Q: What does r2SCAN+rVV10 give for Ba<sub>7</sub>As<sub>3</sub> [P6<sub>3</sub>mc]?
A: The bulk modulus is 20 GPa.

Q: What does r2SCAN + SOC give for ZrNAt [Pmmn]?
A: The valence spin splitting is 0.00 meV, the valence spin splitting coefficient α is 0.00 eV Å, the conduction spin splitting is 0.00 meV and the conduction spin splitting coefficient α is 0.00 eV Å.

Q: What does r2SCAN+U+rVV10 give for TiH<sub>2</sub>Br<sub>3</sub> [P6<sub>3</sub>/mmc]?
A: The nearest neighbours (H–H) is 0.75 Å and the nearest neighbours (Ti–Br) is 2.58 Å.

Task: estimate the r2SCAN+rVV10 result for Cs<sub>2</sub>PbSn<sub>2</sub>Se<sub>4</sub> [C2/m].
Answer: distance to the next valence band 0.72 eV

Q: What does DFT (r2SCAN) give for CaIr<sub>2</sub>Al<sub>4</sub> [Pnma]?
A: The reflectance (450 nm) is 56 %, the reflectance (550 nm) is 58 %, the reflectance (633 nm) is 65 % and the reflectance (650 nm) is 66 %.

Q: What does DFT (r2SCAN) give for europium oxyhydroxide [P2<sub>1</sub>/m]?
A: The electrons per atom (filled shells, Eu 5d) is 1.2, the band centre from the valence band top (filled shells, Eu 5d) is -2.90 eV, the electrons per atom (filled shells, Eu 4f) is 6.2, the band centre from the valence band top (filled shells, Eu 4f) is -1.11 eV, the electrons per atom (filled shells, O 2p) is 4.9 and the band centre from the valence band top (filled shells, O 2p) is -2.70 eV.

Q: What does r2SCAN+rVV10 shifted to the HSE06 gap give for RbAgZnSe2 [Cmme]?
A: The calculated onset above band gap is 0.66 eV, the onset of direct absorption at 10 per μm is 3.44 eV, the direct absorption at 589 nm is 0.00 per μm and the efficiency of an ideal solar cell 0.5 μm thick by direct absorption is 3.3 %.

Q: What does DFT (r2SCAN) give for Pd<sub>2</sub>CuSb [Fm-3m]?
A: The reflectance (450 nm) is 45 %, the reflectance (550 nm) is 42 %, the reflectance (633 nm) is 39 % and the reflectance (650 nm) is 39 %.

Task: estimate the r2SCAN+U+rVV10 shifted to the HSE06 gap result for TlMnH<sub>2</sub>Cl<sub>8</sub> [C2/m].
Answer: refractive index at 589 nm (along b) 1.93, refractive index at 589 nm (at 32° from c) 2.04 and refractive index at 589 nm (at 34° from a) 2.12

Q: What does DFT (r2SCAN) give for TlGd(CO<sub>3</sub>)<sub>2</sub> [C2/c]?
A: The field gradient Vzz (C) is 2.85 ×10²¹ V/m² and the field gradient's asymmetry (C) is 0.21.

Q: What does r2SCAN shifted to the HSE06 gap give for CaAg<sub>5</sub>F<sub>8</sub> [I-4]?
A: The calculated onset above band gap is 0.09 eV, the onset of direct absorption at 10 per μm is 1.76 eV, the direct absorption at 589 nm is 22 per μm and the efficiency of an ideal solar cell 0.5 μm thick by direct absorption is 25.2 %.

Q: What does r2SCAN+rVV10 give for RbNaCe<sub>2</sub>S<sub>4</sub> [Imma]?
A: The distance to the next valence band of its spin is 0.00 eV and the distance to the valence top of the other spin is 2.20 eV.

Q: What does r2SCAN+rVV10 give for C<sub>12</sub>H<sub>8</sub>Br<sub>2</sub>CoN<sub>4</sub> [Pnnm]?
A: The field gradient Vzz (Co) is 10.9 ×10²¹ V/m², the field gradient's asymmetry (Co) is 0.93, the quadrupole coupling size (Co) is 110 MHz, the highest NQR line (Co) is 21.5 MHz, the field gradient Vzz (Br) is -15.8 ×10²¹ V/m² and the field gradient's asymmetry (Br) is 0.15.

Task: estimate the DFT (r2SCAN) result for Ra<sub>2</sub>HgF<sub>6</sub> [Immm].
Answer: energy above hull 51 meV/atom, cohesive energy 4.16 eV/atom, density 7.44 g/cm³ and formation energy with spin-orbit coupling -3.192 eV/atom

Task: estimate the DFT (r2SCAN) result for SnTa3(PO4)6 [R3].
Answer: elastic constant (C15) 1.1 GPa

Task: estimate the r2SCAN+rVV10 result for Tl<sub>4</sub>Ce<sub>3</sub>S<sub>8</sub> [R-3m].
Answer: volume 30.5 Å³/atom

Q: What does r2SCAN+rVV10 give for CsErZnTe3 [Cmcm]?
A: The elastic constant (C11) is 57.5 GPa, the elastic constant (C12) is 13.7 GPa, the elastic constant (C13) is 9.1 GPa, the elastic constant (C22) is 29.2 GPa, the elastic constant (C23) is 11.0 GPa and the elastic constant (C33) is 71.1 GPa.

Q: What does r2SCAN+rVV10 give for InBi [I4/m]?
A: The volume is 29.7 Å³/atom.
As measured, InBi (P4/nmm) has a volume of 29.88 Å³/atom (diffraction).

Task: estimate the r2SCAN+rVV10 result for BaSrTe<sub>4</sub> [P4/nbm].
Answer: electron density of states mass 1.9 m_e, effective density of conduction states at 300 K 6.6e+19 per cm³, distance to the next conduction band 0.14 eV, hole mass 0.40 m_e, hole density of states mass 0.51 m_e and effective density of valence states at 300 K 9e+18 per cm³

Task: estimate the r2SCAN+rVV10 result for La<sub>6</sub>SnP<sub>2</sub>Te<sub>3</sub> [C2/m].
Answer: bulk modulus 62 GPa

Q: What does DFT (r2SCAN) give for Nb3Cu2N [P4132]?
A: The field gradient Vzz (Nb) is 12.0 ×10²¹ V/m², the field gradient's asymmetry (Nb) is 0.73, the quadrupole coupling size (Nb) is 93.1 MHz, the highest NQR line (Nb) is 14.8 MHz, the field gradient Vzz (Cu) is -1.19 ×10²¹ V/m² and the field gradient's asymmetry (Cu) is 0.00.

Q: What does r2SCAN+rVV10 give for Sn2GeTe3 [Immm]?
A: The interband ε2 (3 eV) is 12 and the interband ε2 (5 eV) is 1.9.

Q: What does DFT (r2SCAN) give for Cs4Na2ScGaF12 [R-3m]?
A: The electrons per atom (filled shells, Ga 4p) is 0.6, the band centre from the valence band top (filled shells, Ga 4p) is -2.40 eV, the electrons per atom (filled shells, F 2p) is 5.7 and the band centre from the valence band top (filled shells, F 2p) is -0.87 eV.

Task: estimate the DFT (r2SCAN) result for K<sub>3</sub>PdH<sub>5</sub> [P4/mbm].
Answer: mean Bader charge (K) 0.80 e, mean Bader charge (Pd) -0.07 e and mean Bader charge (H) -0.47 e